DFT results

Pt3Cu [P-6m2] / PBE / formation energy: -0.04 eV/atom
Nb4CN3 [P4/mmm] / PET-OMAD-S (machine-learned potential) / formation energy: -1.05 eV/atom
cadmium telluride (CdTe) [Cmc2_1] / PBE / electron effective mass: 0.06 m_e [measured: CdTe (cubic, F-43m): electron mass 0.096 m_e]
zinc-blende ZnO, uniaxial strain ∥ [001]: -1% / PBEsol / volume: 11.8 Å³/atom [measured: unstrained ZnO (P63mc): volume 11.80 Å³/atom (diffraction)]
β-HGaO2 / HSE06@PBE / calculated smallest direct gap: 5.095 eV [measured: HGaO2 (Pnma): band gap 5.27 eV (film)]
AlB2-type tantalum diboride [P6/mmm] / PBEsol / resistivity times mean free path, ρλ (in the basal plane): 5.826 10⁻¹⁶ Ω m² / resistivity times mean free path, ρλ (along c): 5.517 10⁻¹⁶ Ω m²
HfTiCN [P4/mmm] / LDA / density of states within about 0.2 eV of the Fermi level: 0.286 states/eV per atom / mean Fermi velocity: 6.808 10⁵ m/s
RbBiS2 [R-3m] / PBEsol (remark: without LO-TO splitting) / highest zone-center phonon: 250 cm-1
B2PSb [R3m], uniaxial strain ∥ [0001]: +3% / r²SCAN+D4 / hole mass (harmonic mean over directions): 0.248 m_e / energy relative to the unstrained cell: 12.53 meV/atom / uniaxial stress, positive in tension: 8.993 GPa
rhombohedral barium titanate [R3m], uniaxial strain ∥ [0001]: -3% / PET-MAD-S 1.6 (machine-learned potential) / energy relative to the unstrained cell: 8.988 meV/atom / uniaxial stress, positive in tension: -7.643 GPa
YLiGe [P6_3mc] / r²SCAN+D3(BJ)-ATM+SOC / volume: 19.7 Å³/atom
L12 trinickel silicide / r2SCAN (remark: doubtful) / electron-phonon coupling constant λ: 0.125 / electrons' mean free path at 300 K: 9.311 nm